Calculated properties

[LDA] PbFCl-type gadolinium oxychloride, (100) slab, film thickness 9.7 Å: net magnetization = 2.3 μB per atom
[HSE03] Rb2VF2Br4 in I4/mmm, (101) slab, film thickness 11.6 Å: net magnetization = 0.1 μB per atom
[BLYP] Ir3Ni in P-6m2, (11-20) slab, film thickness 5.4 Å (remark: doubtful): net magnetization = 0.1 μB per atom
[vdW-DF-C09] CaLaCo4P4 in P4/mmm, (101) surface, 7.1 Å film: net magnetization = 0.0 μB per atom
[SOGGA] NdCuGa3 in I4mm, (100) surface, 4.2 Å film: net magnetization = 0.7 μB per atom
[r²SCAN] dysprosium dihydride (DyH2) in Fm-3m: net magnetization = 1.6 μB per atom
[r²SCAN] MnCu2Zn6 in C2/m, (010) slab, film thickness 7.6 Å (remark: not the ground state): net magnetization = 0.4 μB per atom
[r²SCAN] Ta3Ti3WCo5 in Imm2: net magnetization = 0.5 μB per atom
[GGA-PBEsol] Pd2AuCu2, (001) film, about 9 Å thick ({110} on the underlying tetragonal axes), with Ni for the outermost Pd: net magnetization = 0.1 μB per atom
[r²SCAN] Sc5RhIn4 in P4/mmm (remark: doubtful): net magnetization = 0.1 μB per atom
[HSE] MnNiF6 in R-3, (11-20) slab, film thickness 4.9 Å: net magnetization = 0.6 μB per atom
[v2-sregTM] Cr6Rh5Pt in Immm (remark: doubtful: the cells may be in different spin or electronic states, so their differences needn't come from the stated change): net magnetization = 0.2 μB per atom
[HISS] CoCu6Al in R-3m, (11-20) slab, film thickness 6.0 Å: net magnetization = 0.2 μB per atom
[HSE] In8Se, (100)-oriented film, thickness of about 11 Å, with substitution of the outermost In by Fe: net magnetization = 0.7 μB per atom
[HSE] La2ZnCrO6 in R-3: net magnetization = 0.2 μB per atom
[GGA-PBEsol] LaVOSe2 in C2/m, (010) surface, 3.9 Å film: net magnetization = 0.4 μB per atom
[mBEEF] L12 Fe3Al in Pm-3m: net magnetization = 1.8 μB per atom; vs measured: Fe3Al (Fm-3m): saturation moment per atom = 1.3 μB
[LDA] ZrCoNi6 in P4/mmm: net magnetization = 0.4 μB per atom
[HSEsol] Mn2ZrWO8 in Cmmm, (010) slab, film thickness 3.5 Å (remark: not the ground state): net magnetization = 0.7 μB per atom
[GGA-PBEsol] RhCoZnSn in F-43m, (110) surface, 6.4 Å film (remark: doubtful): net magnetization = 0.2 μB per atom
[HSE] zircon-type gadolinium chromate(V): net magnetization = 1.3 μB per atom; vs measured: saturation moment per atom = 1.312 μB (powder, 4 K, SQUID magnetometry at 9 T)
[GGA-PBEsol] RhPdAs, (100) film, about 8 Å thick (on the ordered crystal's own axes), with Co for the outermost Rh: net magnetization = 0.0 μB per atom
[LDA] Ti2Ag3 in P4/nmm: net magnetization = 0.1 μB per atom
[r²SCAN] LaGdCd6 in P-6m2: net magnetization = 0.9 μB per atom
[N12] Sc3MnCu2Pb3 in Amm2: net magnetization = 0.4 μB per atom
[HSE] KCoCl3, (10-10)-oriented film, film thickness ~12 Å, plane indexed on the ordered lattice, Cs replacing the outermost K atoms: net magnetization = 0.6 μB per atom
[r²SCAN+D3(BJ)-ATM] BaVRuO6 in P312 (remark: not the ground state): net magnetization = 0.3 μB per atom
[GGA-PBEsol] FeCo3Pd3 in Imm2, (010) slab, film thickness 7.1 Å: net magnetization = 1.4 μB per atom
[GGA-PBEsol] Pd4Co3NiGe4 in I-42m: net magnetization = 0.1 μB per atom
[AM05] Mn2IrO4 in Cmmm: net magnetization = 1.3 μB per atom
[r²SCAN] inverse Heusler Mn2CoSb, (110) slab, film thickness 4.2 Å: net magnetization = 2.4 μB per atom
[GGA-PBEsol] FeCo5Zn2 in I4/mmm, (100) slab, film thickness 5.9 Å: net magnetization = 1.3 μB per atom